1. Mg2ZnSb6 (I4122): HSE computed energy band gap 0.10 eV
2. InGaO3 (P6_3/mmc, No. 194), temperature: 300, grain: 20: Boltzmann equation in PET-MAD, on a structure that the potential relaxed and DFT didn't direction-averaged lattice thermal conductivity at 300 K from the phonon BTE with a machine-learning interatomic potential 22.50 W/(m K), largest eigenvalue of the κl tensor at 300 K (MLIP + BTE) 24.51 W/(m K), lattice thermal conductivity along the least conductive direction at 300 K (BTE, machine-learned potential) 18.48 W/(m K), MLIP-based Boltzmann-transport lattice thermal conductivity anisotropy (highest/lowest direction) at 300 K 1.33, average isotopically pure lattice thermal conductivity at 300 K (BTE, machine-learning potential) 22.64 W/(m K), average phonon linewidth as a percentage of frequency at 300 K from a BTE calculation with a machine learning potential (MLP) 1.53 %
3. TlAlP2 (I-42d): r²SCAN crystallographic density Dx 5.15 g/cc, energy relative to competing phases 104 meV per atom, cohesion energy 3.41 eV per atom
4. TiGe3O8 (Immm): r²SCAN formation enthalpy -2.16 eV per atom
5. Cs2LiAlCl6 (P-3m1, No. 164): r2SCAN+rVV10 crystallographic density Dx 3.26 g/cc, energy relative to competing phases -18 meV per atom, cohesion energy 3.68 eV per atom
6. Lu4Ga2O9 (P2_1/c, No. 14), wavelength: 213, thickness: 1200, diameter: 40, bias: 3, gap: HSE06, bands: semilocal: HSE06, with r2SCAN's spin-orbit correction computed bandgap of the photodiode absorber 4.88 eV
7. CaRe2N4 (Pnnm, No. 58): HSE computed Eg^dir 2.55 eV
8. Li2MgSnGeTe4 (R3m, No. 160): HSEsol net magnetic moment μ 0.00 μ_B/atom
9. KTe2O6 (C2/m): r²SCAN volume per atom 14.5 A^3/atom [observed: volume 14.34 Å³/atom (diffraction)]
10. CuBeGaSe3 (Cm): AMSET without the carriers' screening of phonons (r2SCAN's bands fitted to HSE06's, with spin-orbit coupling) Seebeck coefficient calculated with AMSET at 900 K and an electron concentration of 10¹⁹ cm⁻³ -291 uV/K, 1/τ_POP (electrons, pure crystal, 900 K) 79.5 per ps
11. ScAl7N8 (Pm): r²SCAN static dielectric constant 8.9
12. ZnGaSnAs3 (C222_1, No. 20): HSE volume per atom 24.6 A^3/atom
13. Rb2Te2 (P63/mmc): r2SCAN+rVV10 formation enthalpy -1.00 eV per atom
14. rhombohedral potassium niobium oxide (R3m, No. 160): r2SCAN, of the electrons alone, at long wavelengths linear birefringence 0.098, index of refraction (n) 2.207 [observed: KNbO3 (Amm2): refractive index 2.3; KNbO3 (orthorhombic, Amm2): size of the birefringence 0.1323 (single crystal, at 1064 nm)]
15. Ti4Ru3 (I4/mmm, No. 139), start: r²SCAN: G0W0@r2SCAN inelastic lifetime τ of 2 eV electrons in the G0W0 approximation 9.5 fs, inelastic mean free path (IMFP) of 2 eV electrons from G₀W₀ 2.1 nm, inelastic lifetime τ of 2 eV holes in the G0W0 approximation 11.2 fs, hot-hole inelastic mean free path λh at 2 eV from one-shot GW 3.5 nm, inelastic mean free path (IMFP) of 5 eV electrons from G₀W₀ 0.9 nm
16. HoLuTcH6 (F-43m, No. 216): r²SCAN formation enthalpy -0.59 eV per atom
17. Zn2P2Se6 (R-3), (0001) surface: r2SCAN+rVV10 γ_surf 0.14 J m-2
18. hR24-tungsten triboride: r²SCAN elastic shear modulus 254 GPa, E-modulus 595 GPa
19. SbICl2 (Pnma): HSE06+D3 volume per atom 31.6 A^3/atom
20. TbBeAlB3 (Cmmm, No. 65): a learned potential, on a structure that the potential relaxed and DFT didn't volume of the MLFF-optimized structure without DFT optimization 10.89 A^3/atom, energy of formation ΔEf from a machine-learned interatomic potential at the geometry optimized with that potential rather than DFT -0.353 eV per atom, machine-learned force field energy above the hull of competing phases (MLFF-optimised geometry, not optimised by DFT) 120 meV per atom
21. V3Si2N6 (R3m): r²SCAN volume per atom 9.6 A^3/atom
22. Ag2BeSiSe4 (I-4, No. 82): HSE computed Eg^dir 2.45 eV
23. CsGeCl3 (I-43m): r2SCAN+rVV10 bulk modulus B0 15 GPa
24. TlAuS (Pmma, No. 51): r²SCAN bulk modulus B0 28 GPa
25. TiSiTe (P-3m1): the bands' velocities (r2SCAN, with PBEsol's spin-orbit correction) r2SCAN plasma energy including any spin-orbit correction 2.54 eV
26. CaGeN2 (Pna2_1, No. 33): r²SCAN piezoelectric d coefficient for hydrostatic loading 9.9 pC/N, algebraically smallest principal piezoelectric strain constant under a polar-axis field -13.9 pC/N, largest shear piezoelectric strain constant 27.5 pC/N, largest squared coupling factor of the thickness-shear mode 12.2 %, clamped piezoelectric film sensing FoM 13.4 GV/m
27. CsInO2 (I-42d, No. 122): r2SCAN+rVV10 bulk modulus B0 52 GPa
28. BaNb3O6 (P-62m): GGA-PBEsol net magnetic moment μ 0.00 μ_B/atom
29. Ag2CdGeS4 (Pmn2_1, No. 31): HSEsol computed energy band gap 1.71 eV [observed: Ag2CdGeS4 (orthorhombic): band gap 2.32 eV]
30. K3Cu2MgF9 (Cmcm, No. 63): r²SCAN computed energy band gap 0.90 eV
31. Cu2GeO4 (I4_1/amd, No. 141), temperature: 300: Boltzmann equation in PET-MAD, on a structure that the potential relaxed and DFT didn't direction-averaged lattice thermal conductivity at 300 K from the phonon BTE with a machine-learning interatomic potential 13.83 W/(m K), largest eigenvalue of the κl tensor at 300 K (MLIP + BTE) 18.56 W/(m K), lattice thermal conductivity along the least conductive direction at 300 K (BTE, machine-learned potential) 4.38 W/(m K), MLIP-based Boltzmann-transport lattice thermal conductivity anisotropy (highest/lowest direction) at 300 K 4.24, average isotopically pure lattice thermal conductivity at 300 K (BTE, machine-learning potential) 14.05 W/(m K), average phonon linewidth as a percentage of frequency at 300 K from a BTE calculation with a machine learning potential (MLP) 1.32 %
32. Ti2Ta2C3O (R-3m, No. 166): r²SCAN net magnetic moment μ 0.00 μ_B/atom